- tetragonal BiOCl in P4/nmm, #129, pressure: 8 GPa: r2SCAN+D3(BJ) average volume per atom 16.8 Å³ per atom [observed: BiOCl (P4/nmm) at ambient pressure: volume = 18.49 Å³/atom (293 K, diffraction)]
- Li8SiGeO8 in Amm2, +1.6% uniaxial strain along [010]: DFT-PBEsol average volume per atom 9.4 Å³ per atom
- tetragonal SrSnZr$_2$O$_6$ in P4/mmm, #123: DFT-PBE average volume per atom 14.6 Å³ per atom
- monoclinic Cs$_2$Ge$_2$Br$_3$I$_3$ in Cm, #8: PET-OMat-S (machine-learned potential) formation energy per atom -1.11 eV atom⁻¹
- 2H-Ge: DFT-r2SCAN (remark: without LO-TO splitting) top zone-centre optical mode 297 cm-1 [observed: highest zone-centre phonon = 299 cm⁻¹ (4-layer polytype, powder, Raman)]
- orthorhombic MgHgO$_2$ in Amm2, #38: MACE-MPA-0 (machine-learned potential) min. optical phonon freq. at Γ (imag. as negative) 42.31 cm-1
- cubic perovskite KNbO$_3$, +2.25% biaxial strain in (001), no Poisson relaxation: DFT-PBEsol theoretical minimum vertical band gap 2.084 eV
- β-Mg$_2$SiO$_4$: DFT-PBEsol (remark: doubtful) direction-averaged hole mass m$_h$ (harmonic mean) 2.268 m0
- trigonal GaInN$_2$ in P3m1, #156: PBE0 theoretical minimum vertical band gap 2.150 eV [observed: In0.5Ga0.5N (alloy, wurtzite, P63mc): band gap = 1.75 eV (film, 295 K, optical absorption)]
- hexagonal MoReS$_4$ in P$\bar{6}$m2, #187, pressure: 8 GPa: optB88-vdW theoretical band-gap energy 0.00 eV
- cubic Fe$_3$AlH in Pm$\bar{3}$m, #221: DFT-PBEsol single-crystal elastic constant C44 103.6 GPa, maximum local spin moment 1.876 μB
- orthorhombic Na$_2$KS$_3$ in Amm2, #38, +0.75% strain applied along the [100] axis: DFT-PBE direction-averaged hole mass m$_h$ (harmonic mean) 1.438 m0, ΔE vs. the undeformed cell 0.088 meV/atom, σ$_{uniaxial}$ (tensile > 0) 0.252 GPa
- V$_2$AlC MAX phase, +3% strain applied along the [0001] axis: DFT-PBEsol average volume per atom 11.9 Å³ per atom
- tetragonal PbTi$_2$ZrS$_6$ in P4/mmm, #123: DFT-PBEsol formation energy per atom -0.87 eV atom⁻¹
- CsHSO4 in P21/c: DFT-PBEsol smallest first-neighbour distance of hydrogen 1.077 Å, longest H bond length in the first coordination shell 1.077 Å
- trigonal Ni$_2$CoAl in P3m1, #156, pressure: 2.5 GPa: BLYP magnetic moment 0.45 μB per atom